Calculations on a (110) film of MnCoPtNi (about 8 Å thick (on the ordered crystal's own axes), with W for the outermost Mn) with GGA-PBEsol yield a calculated band gap of 0.00 eV.
Experimentally, bulk Si (4-layer polytype, P63/mmc) has a band gap of 1.2 eV (optical transmission). Calculations on the hexagonal diamond Si (101̄0) surface (space group P6₃/mmc, No. 194) (16.7 Å slab, dangling bonds saturated with H) with GGA-PBEsol yield a calculated band gap of 0.53 eV.
As measured, Al2Cu (Al2Cu type, I4/mcm) has a band gap of 0 eV (a metal, no gap). With GGA-PBE, we obtain for Al₂Cu (space group P2/m, No. 10) a calculated band gap of 0.00 eV.
Calculations on a slab model of the (112̄0) surface of TiS (≈11-Å-thick layer) with AM05 yield a calculated band gap of 0.00 eV.
Calculations on InGaS₂ (space group R3m, No. 160) with PBE+D3(BJ) yield a calculated band gap of 0.81 eV.
Calculations on the (001) surface of NbIrSi (space group Pnma) (10.9 Å film) with PW91 yield a calculated band gap of 0.00 eV.
With HSE, we obtain for Ta₃VSe₈ (space group C2/m, No. 12) a calculated band gap of 0.00 eV.
In the lab, NiBr2 (R-3m) shows a band gap of 3.4 eV (film, 1 layer, 6 K, constant-current STS). With LDA, we obtain for a two-dimensional structure of NiBr₂ (space group R3̄m, No. 166) (3 layers thick) a calculated band gap of 0.30 eV.
With GGA-PBE, we obtain for WMoO₆ (space group Pm, No. 6) a calculated band gap of 1.26 eV.
Calculations on the SiGeO₄ (100) surface (space group Cmmm, No. 65) (t_film = 6.1 Å) with PBE0@PBE yield a calculated band gap of 5.55 eV.
With TASK, we obtain for MgZnHfSnO₆ (space group R3, No. 146) a calculated band gap of 4.87 eV.
Calculations on a two-dimensional structure of ZrTaS₂Se₂ (space group Pm, No. 6) (3 layers thick) with LDA yield a calculated band gap of 0.00 eV.
With PBE0@PBE, we obtain for GaAlB2N4 (space group P3m1) a calculated band gap of 5.58 eV.
As measured, bulk Fe (Im-3m) has a band gap of 0 eV (a metal, no gap). Calculations on the bcc Fe (110) surface (t_film = 9.9 Å) with GGA-PBEsol yield a calculated band gap of 0.00 eV.
When WC (P-6m2) is measured, the band gap is 0 eV (a metal, no gap). With WC, we obtain for WC (space group P6₃/mmc, No. 194) a calculated band gap of 0.00 eV.
With SCAN, we obtain for the (100) surface of PbSnSe2 (space group P4/nmm) (6.5 Å film) a calculated band gap of 0.61 eV.